According to r2SCAN, a (111) slab of double perovskite Sr2ScNbO6 in P2_1/c has a surface energy of 1.34 J/m².
At the HSE06 level, RbLiSnF6 in P-31c shows a calculated least direct gap of 8.08 eV and a calculated band gap with spin-orbit coupling of 8.03 eV.
At the an optimally tuned hybrid with spin-orbit coupling level, chalcopyrite CdSnP2 in I-42d shows a calculated band gap of 1.08 eV. As measured, it has a band gap of 1.23 eV (77 K, direct, A transition, photoluminescence).
At the HSE06 level, SrAl2O4 in P6322 shows a calculated least direct gap of 5.40 eV. Measurements on SrAl2O4 (P21) find a band gap of 6.5 eV.
At the r2SCAN+rVV10 level, a (0001) slab of AuSb in P6_3/mmc shows a surface energy of 0.54 J/m².
According to r2SCAN, ZrTiCo4 in F-43m has a net magnetic moment of 0.68 μB per atom.
At the an optimally tuned hybrid with spin-orbit coupling level, YZn3P3 in P63/mmc shows a calculated band gap of 0.76 eV.
At the r2SCAN level, RbLaW2O8 in C2/m shows a density of 6.77 g/cm³, an energy above competing phases of -27 meV/atom and a cohesive energy of 6.36 eV/atom.
According to r2SCAN, a (101) slab of rynersonite (CaTa2O6) has a surface energy of 1.11 J/m².
At the r2SCAN level, FePd2Au in P4/mmm shows a density of 12.80 g/cm³, an energy above competing phases of -20 meV/atom, a cohesive energy of 4.23 eV/atom and a states at Fermi level of 0.38 per eV per atom.
According to r2SCAN+rVV10, cubic Y2O3 in Ia-3 has a surface energy of the lowest termination of (001) of 2.114 J/m².
According to r2SCAN, half-Heusler HfNiSn has a formation energy of -0.68 eV per atom.